{"compound": "LuAuSn", "space_group": "F-43m", "system": "under uniaxial strain of +0.8% in the [001] direction", "method": "PET-OMAD-S (machine-learned potential)", "mean atomic volume [A^3/atom]": 24, "lab value": "unstrained LuAuSn (F-43m): volume = 23.58 Å³/atom (diffraction)"}
{"compound": "ordered Ga0.5Al0.5As", "space_group": "Cm", "system": "ordered variant in P3m1", "method": "PET-MAD-S 1.6 (machine-learned potential)", "mean atomic volume [A^3/atom]": 23}
{"compound": "MgCdO2", "space_group": "R-3m", "method": "PET-OMat-S (machine-learned potential)", "mean atomic volume [A^3/atom]": 12}
{"compound": "ordered Ga1.5Al0.5O3", "space_group": "Cm", "system": "under uniaxial strain of +1.5% in the [001] direction", "method": "PBEsol", "mean atomic volume [A^3/atom]": 10}
{"compound": "WCo2Ni2Si7", "space_group": "R3m", "method": "SevenNet-l3i5 (machine-learned potential)", "mean atomic volume [A^3/atom]": 13}
{"compound": "Ir (iridium)", "method": "optB88-vdW", "mean atomic volume [A^3/atom]": 15, "lab value": "volume = 14.15 Å³/atom (diffraction)"}
{"compound": "WMo2VTe8", "space_group": "Pm", "system": "+2.4% equibiaxial strain in (001)", "method": "PBE+D3(BJ)", "mean atomic volume [A^3/atom]": 25}
{"compound": "ordered Ga0.5Sc0.5N", "space_group": "P4/mmm", "method": "PET-MAD-S 1.6 (machine-learned potential)", "mean atomic volume [A^3/atom]": 11}
{"compound": "SrGe6N8", "space_group": "Imm2", "method": "r²SCAN", "mean atomic volume [A^3/atom]": 14}
{"compound": "Ni7Ge2Si2", "space_group": "P3m1", "system": "at 8 GPa", "method": "r²SCAN", "mean atomic volume [A^3/atom]": 11}
{"compound": "ordered Ge0.5Si0.5O2", "space_group": "Cmmm", "system": "under uniaxial strain of +1.6% in the [100] direction", "method": "PET-OMAD-S (machine-learned potential)", "mean atomic volume [A^3/atom]": 9}
{"compound": "Co2Pt2SiGe", "space_group": "Pm", "method": "PET-OMat-S (machine-learned potential)", "mean atomic volume [A^3/atom]": 13}
{"compound": "WSi3C4", "space_group": "P3m1", "method": "PET-MAD-S 1.6 (machine-learned potential)", "mean atomic volume [A^3/atom]": 11}
{"compound": "TaNb2AsO10", "space_group": "Pm", "method": "r²SCAN", "mean atomic volume [A^3/atom]": 13}
{"compound": "FeNi3B3", "space_group": "Cc", "system": "+0.8% biaxial strain in the (001) plane", "method": "SevenNet-l3i5 (machine-learned potential)", "mean atomic volume [A^3/atom]": 9}
{"compound": "GeSi2N4", "space_group": "P2_1/m", "system": "-0.8% equibiaxial strain in (001)", "method": "PET-OMAD-S+D3(BJ) (machine-learned potential)", "mean atomic volume [A^3/atom]": 11}
{"compound": "Fe2PdNi", "space_group": "P4/mmm", "system": "+1.5% equibiaxial strain in (001)", "method": "EAM (force field)", "mean atomic volume [A^3/atom]": 13}
{"compound": "GeAs2S2Te2", "space_group": "Imm2", "system": "under 2 GPa pressure", "method": "LDA", "mean atomic volume [A^3/atom]": 23}
{"compound": "orthorhombic Ca3Mn2O7", "space_group": "Cmc2_1", "method": "PBEsol", "mean atomic volume [A^3/atom]": 11, "lab value": "volume = 11.10 Å³/atom (298 K, diffraction)"}
{"compound": "La2Ni2In", "space_group": "P4/mbm", "method": "PBE", "mean atomic volume [A^3/atom]": 23}
{"compound": "ordered MoS1.5Te0.5", "space_group": "Imm2", "system": "+0.75% equibiaxial strain in (010)", "method": "PBE+D3(BJ)", "mean atomic volume [A^3/atom]": 19}
{"compound": "lonsdaleite-type elemental tin", "method": "rev-vdW-DF2", "mean atomic volume [A^3/atom]": 36, "lab value": "Sn (I41/amd): volume = 27.05 Å³/atom (diffraction)"}
{"compound": "ordered MoS0.5Se1.5", "space_group": "P3m1", "system": "+1% equibiaxial strain in (0001)", "method": "rev-vdW-DF2", "mean atomic volume [A^3/atom]": 20}
{"compound": "3R-MoS2", "space_group": "R3m", "system": "at 1.5 GPa", "method": "GFN1-xTB (tight binding)", "remark": "doubtful: it relaxed to a cell whose proportions differ from the given one's by over 8%", "mean atomic volume [A^3/atom]": 17, "lab value": "MoS2 (R3m) at ambient pressure: volume = 17.68 Å³/atom (diffraction)"}
{"compound": "IrPdNi2Si2Ge2", "space_group": "Pm", "system": "-0.75% equibiaxial strain in (001)", "method": "PBEsol", "mean atomic volume [A^3/atom]": 14}
{"compound": "ordered Ti0.5Hf0.5O2", "space_group": "F-43m", "system": "+1% equibiaxial strain in (001)", "method": "PBEsol+D3(BJ)+SOC", "mean atomic volume [A^3/atom]": 27}
{"compound": "Cs2NaAuCl6", "space_group": "I4/mmm", "method": "PBE", "mean atomic volume [A^3/atom]": 33}
{"compound": "wurtzite indium(III) arsenide", "method": "PBEsol", "mean atomic volume [A^3/atom]": 28, "lab value": "InAs (F-43m): volume = 27.79 Å³/atom (diffraction)"}
{"compound": "ordered In0.75Al0.25As", "space_group": "Pmm2", "method": "PET-OMAD-S+D3(BJ) (machine-learned potential)", "mean atomic volume [A^3/atom]": 26}
{"compound": "alpha-molybdenum(IV) telluride", "system": "+4.5% equibiaxial strain in (0001)", "method": "rev-vdW-DF2", "mean atomic volume [A^3/atom]": 27, "lab value": "unstrained MoTe2 (P63/mmc): volume = 24.96 Å³/atom (diffraction)"}
{"compound": "Hf4AlN3", "space_group": "P6_3/mmc", "method": "PBEsol", "mean atomic volume [A^3/atom]": 13}
{"compound": "Mo (molybdenum)", "system": "+2.4% equibiaxial strain in (001)", "method": "PET-OMAD-S (machine-learned potential)", "mean atomic volume [A^3/atom]": 16, "lab value": "unstrained Mo (Im-3m): volume = 15.59 Å³/atom (diffraction)"}